Q: What does CHGNet 0.3.0 (machine-learned potential) give for Mn5B2 [C2/c] (+3% uniaxial strain along [010])?
A: The volume per atom is 9.4 A^3/atom.

Q: What does DFT-PBEsol give for Mg2CuAlTe4 [I-42m]?
A: The volume per atom is 30.0 A^3/atom.

Q: What does DFT-HSE06 give for orthorhombic AgAl6CoRu2 [Amm2, orthorhombic]?
A: The heat of formation is -0.48 eV/atom.

Q: What does WC give for cubic CdPd3 [Pm-3m, cubic] (keeping the Pd3In lattice)?
A: The bulk elastic modulus is 150 GPa.

Q: What does HSE06@PBE give for tetragonal AlInP2 [P-4m2, tetragonal] (+2% uniaxial strain parallel to [001])?
A: The theoretical band gap is 2.18 eV.
Measurements on Al0.5In0.5P (alloy, F-43m) find a smallest direct gap of 2.69 eV (film, 5 K).

Q: What does PBEsol+DMFT give for orthorhombic Au3BiCo2In2 [Pmm2, orthorhombic] (at p = 4 GPa)?
A: The maximum long-time d-shell magnetic moment in the paramagnetic phase is 1.020 Bohr magnetons, the largest instantaneous d-shell magnetic moment is 1.616 Bohr magnetons and the QP mass enhancement is 2.791.

Task: estimate the DFT-r2SCAN result for monoclinic CaNbO6V [Cm, monoclinic] ([010]–[100] shear strain: +4.5%).
Answer: mean NN distance 1.853 Å, minimum first-shell distance around Ca 2.315 Å and maximum first-shell Ca–neighbour separation r_max 2.412 Å

Task: estimate the GW (G₀W₀@PBE) result for Tl3AsSeS2 [Cm].
Answer: theoretical band gap 1.41 eV

Q: What does DFT-PBEsol give for cubic S2Sn [Fd-3m, cubic]?
A: The average electron effective mass is 0.40 m_e.

Q: What does DFT-HSE06 give for tetragonal CdP2Rb2Sr [P-4m2, tetragonal]?
A: The theoretical direct band gap is 1.481 eV.

Task: estimate the DFT-r2SCAN result for rhombohedral Bi2CaHg2Na2 [R-3m, rhombohedral] ((0001) in-plane biaxial strain of +2%).
Answer: strain perpendicular to the (0001) plane -1.296 %

Task: estimate the DFT (LDA) result for tetragonal Cu3SbSn2 [P4/mmm, tetragonal].
Answer: heat of formation 0.32 eV/atom